PET-OMat-S (machine-learned potential) predicts that Al$_{2}$BP$_{3}$ (P3m1, trigonal) (under biaxial strain of -0.8% in the (0001) plane) has a V/N of 17.6 Å3/atom.
PBE gives Ru2Pt (P-3m1) a V/N of 14.4 Å3/atom.
PET-OMAD-S (machine-learned potential) gives RuOsSi$_{2}$ (P4/mmm, tetragonal) a V/N of 12.5 Å3/atom.
PET-OMAD-S (machine-learned potential) gives half-Heusler MgCuBi (F-43m) a V/N of 21.2 Å3/atom.
Experiment gives TiH2 (Fm-3m) a volume of 7.25 Å³/atom (diffraction). PBEsol predicts that delta-titanium dihydride has a V/N of 7.0 Å3/atom.
In the lab, InTe (Fm-3m) shows a volume of 29.22 Å³/atom (diffraction). PBE+D3(BJ) predicts that rock-salt indium monotelluride has a V/N of 29.9 Å3/atom.
PBEsol gives TaMo$_{2}$CN$_{2}$ (P$\bar{6}$m2, hexagonal) a V/N of 10.2 Å3/atom.
Experiment gives unstrained ZnS (F-43m) a volume of 19.78 Å³/atom (diffraction). Stillinger-Weber (force field) gives zinc-blende ZnS (-0.75% uniaxial strain parallel to [111]) a V/N of 19.7 Å3/atom.
PBEsol predicts that InGa$_{2}$Sb$_{3}$ (I$\bar{4}$m2, tetragonal) has a V/N of 30.5 Å3/atom.
Experimentally, unstrained Sn (Fd-3m) has a volume of 34.19 Å³/atom (diffraction). SevenNet-l3i5 (machine-learned potential) predicts that diamond cubic tin (under biaxial strain of +2.4% in the (111) plane) has a V/N of 37.4 Å3/atom.
As measured, MgTiO3 (R-3) has a volume of 10.26 Å³/atom (diffraction). LDA+U predicts that ilmenite-type magnesium metatitanate has a V/N of 10.2 Å3/atom.
LDA gives InBP$_{2}$ (P$\bar{4}$m2, tetragonal) a V/N of 17.1 Å3/atom.
In experiments on BPO4 (I-4), the volume is 10.38 Å³/atom (diffraction). r2SCAN+rVV10 gives cristobalite-type boron phosphate (I$\bar{4}$, tetragonal) a V/N of 10.3 Å3/atom.
Measurements on unstrained Na2S (Fm-3m) find a volume of 23.39 Å³/atom (diffraction). vdW-DF gives antifluorite disodium sulfide (Fm$\bar{3}$m, cubic) (under biaxial strain of -2% in the (001) plane) a V/N of 23.7 Å3/atom.
Measurements on unstrained Ti (P63/mmc) find a volume of 17.66 Å³/atom (diffraction). GFN1-xTB (tight binding) gives α-Ti (P63/mmc) (+3% biaxial strain in the (0001) plane) a V/N of 18.9 Å3/atom.
Experimentally, unstrained LaS (Fm-3m) has a volume of 25.08 Å³/atom (diffraction). PBEsol predicts that B1 lanthanum monosulfide (under biaxial strain of -2.4% in the (001) plane) has a V/N of 23.4 Å3/atom.
vdW-DF2 predicts that RuAgCu$_{2}$ (P3m1, trigonal) has a V/N of 15.3 Å3/atom.
PET-OMAD-S (machine-learned potential) predicts that AuCu3-type LaTl$_{3}$ has a V/N of 27.7 Å3/atom.
SCAN gives B$_{2}$AsN (P$\bar{4}$m2, tetragonal) a V/N of 9.5 Å3/atom.
PET-OMAD-S (machine-learned potential) predicts that GaAlBP$_{3}$ (P3m1, trigonal) has a V/N of 17.2 Å3/atom.
PBEsol gives AgCuAl2 (Pmm2) a V/N of 14.7 Å3/atom.
PBEsol gives ThCr2Si2-type BaRu$_{2}$As$_{2}$ a V/N of 20.8 Å3/atom.
PBEsol predicts that W$_{4}$Ti (R$\bar{3}$m, rhombohedral) has a V/N of 15.6 Å3/atom.
PET-OMat-S (machine-learned potential) predicts that ScGaN$_{2}$ (P3m1, trigonal) has a V/N of 13.2 Å3/atom.
Tersoff (force field) predicts that wurtzite SiGe (P6$_{3}$mc, hexagonal) has a V/N of 21.3 Å3/atom.
PBE predicts that NiCuAl$_{2}$ (P4/mmm, tetragonal) has a V/N of 12.7 Å3/atom.
In experiments on GaN (P63mc) at ambient pressure, the volume is 11.52 Å³/atom (diffraction). GFN1-xTB (tight binding) predicts that wurtzite gallium(III) nitride (P6$_{3}$mc, hexagonal) (P = 4 GPa) has a V/N of 12.5 Å3/atom.
PET-OMat-S (machine-learned potential) predicts that Ag$_{2}$CuRu (P3m1, trigonal) has a V/N of 15.2 Å3/atom.
Measurements on unstrained Ta (Im-3m) find a volume of 18.01 Å³/atom (diffraction). PBEsol predicts that alpha-tantalum metal (under biaxial strain of +1% in the (001) plane) has a V/N of 17.8 Å3/atom.
In the lab, unstrained KLaS2 (R-3m) shows a volume of 28.79 Å³/atom (300 K, diffraction). PET-OMAD-S (machine-learned potential) predicts that KLaS$_{2}$ (potassium lanthanum sulfide) (R$\bar{3}$m, rhombohedral) (under biaxial strain of +1.5% in the (0001) plane) has a V/N of 28.8 Å3/atom.
In the lab, RuAl (Pm-3m) at ambient pressure shows a volume of 13.39 Å³/atom (diffraction). MS2 gives CsCl-type ruthenium aluminide (P = 3 GPa) a V/N of 13.0 Å3/atom.
In experiments on YRu3B2 (P6/mmm), the volume is 13.13 Å³/atom (diffraction). PET-OMAD-S (machine-learned potential) gives YRu$_{3}$B$_{2}$ (P6/mmm, hexagonal) a V/N of 12.8 Å3/atom.